{"formula": "L21 Ru2TiGe", "xc": "B3LYP", "unit-cell parameter a [Å]": 6.091, "experimental value": "a = 6.034 Å (polycrystal, 300 K, powder X-ray diffraction)"}
{"formula": "tiemannite (HgSe)", "xc": "LAK", "unit-cell parameter a [Å]": 6.307, "experimental value": "a = 6.08 Å"}
{"formula": "CsSbSe2", "sg": "P21/c", "xc": "PBEsol", "unit-cell parameter a [Å]": 7.586, "unit cell dimension b [Å]": 10.084, "unit-cell parameter c [Å]": 7.422, "crystallographic angle β [degrees]": 102.24}
{"formula": "Ba2V4Te3O18", "sg": "C2/c, no. 15", "xc": "optB88-vdW", "unit-cell parameter a [Å]": 20.003, "unit cell dimension b [Å]": 5.581, "unit-cell parameter c [Å]": 14.793, "crystallographic angle β [degrees]": 98.93}
{"formula": "MoI2", "sg": "Cmce, no. 64", "xc": "optB88-vdW", "unit-cell parameter a [Å]": 15.848, "unit cell dimension b [Å]": 12.682, "unit-cell parameter c [Å]": 12.676, "experimental value": "a = 15.803, b = 12.562, c = 12.562 Å (diffraction, on the paper's own axes)"}
{"formula": "CdI2-type TiTe2", "xc": "SCAN", "unit-cell parameter a [Å]": 3.768, "unit-cell parameter c [Å]": 6.867, "experimental value": "a = 3.777, c = 6.498 Å (diffraction structure refinement)"}
{"formula": "hexagonal close-packed Zn", "xc": "r2SCAN+D3", "unit-cell parameter a [Å]": 2.610, "unit-cell parameter c [Å]": 4.721, "experimental value": "a = 2.665, c = 4.947 Å (293 K)"}
{"formula": "Heusler Co2TiSi", "xc": "revTPSS", "unit-cell parameter a [Å]": 5.688, "experimental value": "a = 5.743 Å"}
{"formula": "PrFe4P12", "sg": "Im-3", "xc": "LDA", "unit-cell parameter a [Å]": 7.690, "experimental value": "a = 7.812 Å (single crystal, 300 K, synchrotron X-ray azimuthal scan)"}
{"formula": "A15 Ti3Ir", "sg": "Pm-3n, no. 223", "xc": "PBE0", "unit-cell parameter a [Å]": 4.990, "experimental value": "a = 5.012 Å (A15)"}
{"formula": "GdC2", "sg": "I4/mmm, no. 139", "xc": "BLYP", "unit-cell parameter a [Å]": 3.820, "unit-cell parameter c [Å]": 6.327, "experimental value": "a = 3.718, c = 6.275 Å (diffraction)"}
{"formula": "smithsonite (ZnCO3)", "xc": "BLYP", "unit-cell parameter a [Å]": 4.752, "unit-cell parameter c [Å]": 15.484, "experimental value": "a = 4.653, c = 15.026 Å (smithsonite)"}